Q: What does DFT-HSE06 give for Ag₂HgO₂ in C2/c?
A: The calculated least direct gap is 1.53 eV and the density is 7.74 g/cm³.

Q: What does PBE0 give for BrF₆K in R3̄m?
A: The calculated least direct gap is 6.04 eV, the density is 2.98 g/cm³ and the energy above competing phases is -19 meV/atom.

Q: What does DFT-HSE06 give for Hf₂InNbO₈ in P1?
A: The calculated least direct gap is 4.86 eV.

Q: What does DFT-HSE06 give for AlBe₂GaO₅ in C2?
A: The calculated least direct gap is 6.53 eV.

Q: What does DFT-HSE06 give for defect chalcopyrite ZnGa2S4 in I-4?
A: The calculated least direct gap is 3.60 eV.

Task: estimate the DFT-r2SCAN result for Eu2GeSe4 in P21.
Answer: calculated least direct gap 0.13 eV

Q: What does DFT-HSE06 give for LiLuSe₂ in R3̄m?
A: The calculated least direct gap is 3.88 eV.

Q: What does DFT-HSE06 give for hexagonal Y(OH)3 in P63/m?
A: The calculated least direct gap is 5.59 eV.

Q: What does DFT-PBE give for ScSnSeSCl in Pnma (no spin)?
A: The calculated least direct gap is 1.43 eV.

Task: estimate the r²SCAN+U result for perovskite CrO₃Pu.
Answer: calculated least direct gap 0.66 eV

Task: estimate the DFT-HSE06 result for AgS₄TaTl₂ in C2/c.
Answer: calculated least direct gap 3.14 eV

In the lab, BiOF (E0_1 type, P4/nmm) shows a density of 9.1 g/cm³. In the lab, BiOF (P4/nmm) shows a band gap of 3.64 eV.
Task: estimate the DFT-HSE06 result for BiOF in I4/m.
Answer: calculated least direct gap 4.26 eV, density 6.86 g/cm³ and energy above competing phases 121 meV/atom

Task: estimate the DFT-r2SCAN result for Cs₂Fe₃NaO₆ in C2.
Answer: calculated least direct gap 2.50 eV

Task: estimate the DFT-PBE result for Li₂N₂Sn in P3̄m1.
Answer: calculated least direct gap 2.03 eV

Task: estimate the DFT-HSE06 result for AsLi₃Se₃ in R3c.
Answer: calculated least direct gap 2.76 eV

When CSi (3C, F-43m) is measured, the smallest direct gap is 6.0 eV (298 K).
Q: What does DFT-PBE give for CSi in P4₂/mnm?
A: The calculated least direct gap is 2.84 eV.

Task: estimate the DFT-r2SCAN result for AsCl₄N₃S₂₀ in P1.
Answer: calculated least direct gap 1.56 eV

Q: What does r²SCAN+U give for Co₂Cs₂O₅ in Cccm?
A: The calculated least direct gap is 1.70 eV.

In experiments on BaO3Sn (Pm-3m), the smallest direct gap is 3.1 eV (cubic perovskite, single crystal, optical transmission).
Q: What does DFT-PBE give for cubic BaO₃Sn in Pm3̄m?
A: The calculated least direct gap is 0.97 eV.

Q: What does r²SCANh give for C₃CuHfN₆Na in P6₃?
A: The calculated least direct gap is 2.74 eV, the calculated band gap with spin-orbit coupling is 2.65 eV and the density is 4.09 g/cm³.

Experimentally, LaN3W (R3c) has a smallest direct gap of 2.2 eV (powder).
Task: estimate the DFT-HSE06 result for perovskite LaN₃W.
Answer: calculated least direct gap 2.27 eV

Q: What does DFT-HSE06 give for double perovskite FeIrO₆Sr₂ in C2/m?
A: The calculated least direct gap is 0.98 eV and the density is 7.14 g/cm³.

Q: What does r²SCANh give for CrMg₃S₄ in I4/mcm?
A: The calculated least direct gap is 0.59 eV and the density is 3.02 g/cm³.

Task: estimate the DFT-HSE06 result for AgBiCs₂I₆ in Fm3̄m.
Answer: calculated least direct gap 2.38 eV

Experiment gives Na2O (Fm-3m) a density of 2.395 g/cm³.
Task: estimate the DFT-HSE06 result for antifluorite Na₂O.
Answer: calculated least direct gap 3.47 eV, density 2.46 g/cm³ and energy above competing phases -344 meV/atom

Q: What does r²SCAN+D4 give for Cl₃H₄Si₂ in P1?
A: The calculated least direct gap is 3.22 eV.

Q: What does DFT-r2SCAN give for AgF₅Ti in Imm2?
A: The calculated least direct gap is 3.25 eV.

Task: estimate the DFT-HSE06 result for LiVO2 in P63/mmc.
Answer: calculated least direct gap 2.08 eV

Task: estimate the DFT-HSE06 result for AlScSe₃ in R3m.
Answer: calculated least direct gap 2.16 eV

Q: What does DFT-HSE06 give for RbSrLaI6 in P312?
A: The calculated least direct gap is 3.87 eV.

Task: estimate the DFT-r2SCAN result for Ag₃Bi₂NaO₆ in C2/c.
Answer: calculated least direct gap 1.34 eV

Q: What does DFT-r2SCAN give for InLi₂O₄Y in I4̄m2?
A: The calculated least direct gap is 3.73 eV.